{"formula": "fcc Pt", "experiment": "shear modulus = 62 GPa, Young's modulus = 173 GPa (293 K, 99.9% Pt), C11 = 347 GPa (cubic, single crystal, 298 K), C12 = 254 GPa (extrapolated to 0 K)", "xc": "optB88-vdW", "electronic density of states at the Fermi level N(EF) [states/eV per atom]": 2.117, "average Fermi velocity [10⁵ m/s]": 3.793, "shear modulus (VRH average) [GPa]": 52.39, "modulus of elasticity (Hill average) [GPa]": 146.8, "elastic constant C11 [GPa]": 301.6, "elastic constant C12 [GPa]": 220.3}
{"formula": "ordered AuBr₀.₅I₀.₅", "sg": "Amm2, orthorhombic", "case": "(010) in-plane biaxial strain of +2%", "xc": "PBE+D3(BJ)", "electronic density of states at the Fermi level N(EF) [states/eV per atom]": 0.088, "average in-plane normal stress (+ tensile, − compressive) [GPa]": 1.840}
{"formula": "TiGe", "sg": "P4/nmm, tetragonal", "xc": "vdW-DF2", "electronic density of states at the Fermi level N(EF) [states/eV per atom]": 0.618, "average Fermi velocity [10⁵ m/s]": 4.415}
{"formula": "CuPt-ordered In₀.₅Ga₀.₅Sb", "xc": "RPBE", "electronic density of states at the Fermi level N(EF) [states/eV per atom]": 0.007}